Simulation summary

At the PET-OMat-S (machine-learned potential) level, the (10-10) surface of NiAs-type PtSn (P63/mmc) (3.6 Å film) shows a surface energy per unit area of 0.83 J m⁻².
At the r²SCAN level, a (001)-oriented surface of cubic aluminum nitride (AlN) (Fm3̄m) (6.1 Å slab) shows a theoretical Eg (direct) of 3.710 eV. Measurements on AlN (F-43m) find a smallest direct gap of 5.93 eV (film, spectroscopic ellipsometry).
At the GGA-PBEsol level, V_Sn× in rhombohedral InSnPBr (R3m) (cell size N_atoms = 28) shows an average outward displacement of the defect's nearest neighbors of 0.225 Å and a maximum host-atom displacement of 0.227 Å.
According to PET-MAD-S 1.6 (machine-learned potential), a (100)-oriented surface of orthorhombic intermetallic AgCuPdSn (Pmn2₁) (6.8 Å slab) has a surface energy per unit area of 0.95 J m⁻².
At the HSEsol level, a (112̄0)-oriented surface of rhombohedral Al₂CS (R3m) (5.1 Å slab) (remark: doubtful: the step to a band edge, which was taken from another method's bands, may not hold here) shows a theoretical Eg (direct) of 0.751 eV.
At the DFT-LDA level, a slab cut parallel to the (100) plane of intermetallic InAl₆ (around 14 Å thick, {221} surface in the parent cubic setting, substitutional Zn on the outermost Al sites) shows an E_vac − EF of 4.36 eV.
According to BLYP, V_Ge× (5-fold site) in orthorhombic lanthanum titanium germanide (LaTiGe₂) (Cmcm) (cell size N_atoms = 32) has an average DOS within approximately ±0.4 eV of the Fermi level of 0.781 states/eV per atom.
According to GGA-PBE, Cd substituting for Ag (site 2 of 3) in AuAg5 (P-3m1) (1 in 20) (remark: doubtful: it includes the strain energy of another functional's geometry) has a ΔE_sub of -0.29 eV.
At the MACE-MPA-0 (machine-learned potential) level, rhombohedral magnesium indium aluminum oxide (MgInAlO₄) (R3m) shows a volume of 11.5 Å^3/atom.
According to DFT-LDA, tetragonal strontium magnesium tungsten oxide (Sr₂MgWO₆) (I4/m) has a theoretical energy gap of 2.92 eV. Experimentally, it has an optical gap of 3.6 eV (at room temperature, from the onset of optical absorption).
According to revPBE+D3(BJ), a 2D form of 4H-SnS₂ (layer count 5) (remark: doubtful) has an electron affinity (EA) of 5.59 eV. Experimentally, SnS2 (P-3m1) has an electron affinity of 4.16 eV (single crystal, 300 K, slight surface contamination, possible band bending, XPS and IPES).
At the GGA-PBE level, a (101̄0)-oriented surface of trigonal potassium aluminum molybdenum oxide (KAlMo₂O₈) (P3̄m1) (4.9 Å slab) shows a theoretical Eg (direct) of 0.745 eV.